Calculations on WMoN2 (Pnnm) with PBEsol (remark: doubtful: the cells may differ in a second way, such as a distortion that only some of them made, so their differences needn't come from the stated change) yield a volume of 9.9 A^3/atom.

With r2SCAN+rVV10, we obtain for NbWSSe3 (P3m1) (-1% biaxial strain in the (0001) plane) a N(E) within ~0.2 eV of EF of 0.426 states/eV per atom.

With MACE-MPA-0+D3(BJ) (machine-learned potential), we obtain for Sc3GaAlN5 (I4mm) an elastic tensor component C44 of 144.8 GPa, a Voigt-Reuss-Hill Poisson ratio ν_VRH of 0.233, a longitudinal wave velocity of the polycrystalline aggregate of 9.075 km s⁻¹, an aggregate shear-wave velocity VS of 5.352 km s⁻¹ and an elastic-constant Debye temperature TD of 807.2 K.

With LDA, we obtain for HfSSe (R3m) a theoretical minimum direct band gap of 0.204 eV.

In the lab, SiC (F-43m) shows a highest zone-centre phonon of 797.5 cm⁻¹ (3C (zinc blende), 292 K, FTIR reflectance). Calculations on 3C-silicon carbide (F-43m) with RPBE (remark: without LO-TO splitting) yield a highest phonon wavenumber at q = 0 (without LO–TO splitting) of 768 1/cm.

Calculations on YLuO3 (P3m1) (P3m1 order with 17% unlike pairs) with PBE yield a volume of 13.4 A^3/atom.

Calculations on Hg5S3Se2 (R3m) (+2% biaxial strain in the (0001) plane) with PW91 yield a volume of 29.1 A^3/atom.

Calculations on Li2S3 (Cmc21) with PBEsol yield a directional harmonic mean hole mass ⟨1/mh*⟩⁻¹ of 1.127 mₑ, a shear modulus (VRH average) of 14.10 GPa, an aggregate Young's modulus Y (VRH) of 36.31 GPa, a Voigt-Reuss-Hill Poisson ratio ν_VRH of 0.288 and a longitudinal wave velocity of the polycrystalline aggregate of 4.835 km s⁻¹.

Calculations on HfSnS4 (C2/m) with PBE (remark: doubtful: it includes the strain energy of another functional's geometry) yield a formation energy of -0.92 eV per atom.

With PBEsol, we obtain for Hf2TiO6 (P-3m1) (on the lattice of Hf2ZrO6) an average electron effective mass of 2.12 mₑ.

Calculations on SnSi2Ge3 (Imm2) (+1% uniaxial strain along [001], other dimensions held) with SevenNet-0 (machine-learned potential) yield a lowest optical-branch frequency at the BZ center (negative for an imaginary mode) of 66.63 1/cm.

With PBEsol, we obtain for diindium pentatelluride (I4/m) an average electron effective mass of 0.30 mₑ.